Calculations on ZrTe (zirconium monotelluride) (P-6m2, No. 187) (-1.5% [11-20] uniaxial strain) with CHGNet 0.3.0 (machine-learned potential) (remark: doubtful: it relaxed to a cell whose proportions differ from the given one's by over 8%) yield a volume of 24.2 Å³/atom. In experiments on unstrained ZrTe (P-6m2), the volume is 23.68 Å³/atom (diffraction).
With PET-OMat-S (machine-learned potential), we obtain for Ag3SbO4 (P-43n, No. 218) (-2% [110] uniaxial strain) a volume of 16.0 Å³/atom.
Calculations on Hf2TaReS4Se4 (C2/m, No. 12) with r2SCAN+rVV10 yield a volume of 21.5 Å³/atom.
With r²SCAN, we obtain for Sc2AlF9 (P-3m1, No. 164) (biaxially strained by -1.6% in the (0001) plane) a volume of 14.5 Å³/atom.
With HSE, we obtain for L12 TiPt3 (Pm-3m) (-2% uniaxial strain along [111]) a volume of 14.8 Å³/atom. Experiment gives unstrained TiPt3 (Pm-3m) a volume of 14.80 Å³/atom (diffraction).
Calculations on VAu (P4/nmm) with MACE-MPA-0 (machine-learned potential) yield a volume of 15.5 Å³/atom.
Calculations on 2H-stannic sulfide with DFT-LDA yield a volume of 21.7 Å³/atom.
Calculations on Nb2Al3 (P4/m, No. 83) with r2SCAN-L yield a volume of 16.3 Å³/atom.
Calculations on Zn2HfO4 (C2/m, No. 12) with GGA-PBEsol yield a volume of 12.7 Å³/atom.
With SevenNet-l3i5+D3(BJ) (machine-learned potential), we obtain for In2Ga2S3Se (R3m, No. 160) a volume of 24.9 Å³/atom.
Calculations on Na3Ca3AsSb2 (P-62m, No. 189) with SCAN+rVV10 (remark: doubtful: the cell isn't fully relaxed) yield a volume of 27.1 Å³/atom.
With r²SCAN, we obtain for TaTi2N3 (R32, No. 155) a volume of 10.1 Å³/atom.
Calculations on PdZn3N (Pm-3m, No. 221) with GGA-PBEsol yield a volume of 13.0 Å³/atom.
With SevenNet-0 (machine-learned potential), we obtain for RuPtO4 (Cmmm, No. 65) (at 6 GPa) a volume of 10.8 Å³/atom.
Calculations on Ni2CuZn (C2/m, No. 12) with GGA-PBEsol yield a volume of 11.1 Å³/atom.
With optPBE-vdW, we obtain for Ba2SrTl3S3Cl3 (Cm, No. 8) a volume of 33.9 Å³/atom.